Simulation summary

- monoclinic LiN3 (lithium azide) in C2/m: rVV10, Reuss's bound, as under hydrostatic pressure K0 37 GPa; vs measured: bulk modulus = 19.1 GPa (equation of state)
- tetragonal GdRh2Si2 in I4/mmm: HSEsol ΔEf -1.3 eV atom⁻¹
- orthorhombic NiSO4 (nickel sulphate) in Cmcm: RPBE ΔEf -0.9 eV atom⁻¹; vs measured: formation enthalpy = -213 kcal/mol (298 K, dissociation pressure)
- rutile zinc difluoride: PET-OMATPES (a learned potential that was trained on r2SCAN), at its own relaxed structure and not DFT's ΔEf -2.6 eV atom⁻¹; vs measured: formation enthalpy = -764.4 kJ/mol, or -2.641 eV/atom (298 K, fluorine bomb calorimetry)
- FeGe(OH)6 in P1: r2SCAN0 atomic volume 7 Å³ per atom
- gadolinium orthoferrite (GdFeO3): BEEF-vdW K0 156 GPa; vs measured: bulk modulus = 182 GPa (GdFeO3-type perovskite, isothermal, from high-pressure compression)
- orthorhombic Ba2HgS5 in Pnma: HSE06+D3 atomic volume 26 Å³ per atom; vs measured: volume = 27.67 Å³/atom (293 K, diffraction)
- CoPt3 in Pm-3m: revPBE+D3 atomic volume 14 Å³ per atom; vs measured: volume = 14.06 Å³/atom (diffraction)
- orthorhombic KNb3O8 (potassium triniobate) in Cmcm: r2SCAN+rVV10 length of lattice vector a 3.792 Å, b lattice parameter 21.175 Å, c-axis lattice parameter 8.901 Å; vs measured: a = 3.799, b = 21.16, c = 8.903 Å (diffraction, on the paper's own axes)
- monoclinic diboron trisulfide in P2_1/c: MS2 ΔEf -0.5 eV atom⁻¹; vs measured: formation enthalpy = -0.523 eV/atom (monoclinic, 298 K)
- NaV2O5 in Pmmn, on the r2SCAN+U structure: r2SCAN+U with independent particles and r2SCAN+U's gap ion-clamped dielectric constant 7.53; vs measured: electronic permittivity = 3.9 (single crystal, along c, 300 K, oscillator fit to infrared reflectivity)
- SrGeO3 in Pm-3m: DFT (LDA) K0 199 GPa; vs measured: bulk modulus = 194 GPa (powder X-ray diffraction in a diamond anvil cell)